Calculated properties

Crystal & Space group & Method & Remark & Result & experimental value \\
\hline
Al2FeLi3O6 & C2/m & r2SCAN+U & - & largest atomic moment 3.99 μB; magnetisation 0.00 T; lead of parallel spins over the best other order -1 meV per magnetic atom & - \\
GaFe3Te2 & P6_3/mmc & r2SCAN & the magnetic order is undecided & largest atomic moment 2.84 μB; magnetisation 0.69 T; size of the spin polarisation at Fermi level 13 %; lead of parallel spins over the best other order 0.0 meV per magnetic atom & ordered moment 1.68 μB (hexagonal layered van der Waals, for Fe, 3 K, vibrating sample magnetometry), saturation moment per atom 0.8039 μB (hexagonal layered, 2 K, SQUID magnetometry) \\
Al5Co6Y7 & Pmn2_1 & r2SCAN & - & largest atomic moment 1.45 μB; magnetisation 0.00 T; size of the spin polarisation at Fermi level 0.00 % & - \\
In3Hf2Sc7Sr2C3O2 & P4mm & r2SCAN & - & largest atomic moment 0.06 μB; magnetisation 0.00 T; size of the spin polarisation at Fermi level 12 %; lead of parallel spins over the best other order 8 meV per magnetic atom & - \\
CuEuSb & P6_3/mmc & r2SCAN+rVV10 & - & largest atomic moment 6.86 μB; magnetisation 1.13 T; size of the spin polarisation at Fermi level 96 %; lead of parallel spins over the best other order 20 meV per magnetic atom & saturation moment per atom 2.167 μB (hexagonal ABC-type layered, single crystal, 2 K, magnetisation) \\
Sr10Ni5O19 & C2/m & r2SCAN & - & largest atomic moment 0.61 μB; magnetisation 0.00 T; lead of parallel spins over the best other order -10 meV per magnetic atom & - \\
PdGeTeO6 & P312 & r2SCAN & - & largest atomic moment 1.36 μB; magnetisation 0.00 T; lead of parallel spins over the best other order -42 meV per magnetic atom & - \\
Ti3Mn3AlSi2 & P-62m & r2SCAN & - & largest atomic moment 3.12 μB; magnetisation 0.60 T; size of the spin polarisation at Fermi level 28 %; lead of parallel spins over the best other order 141 meV per magnetic atom & - \\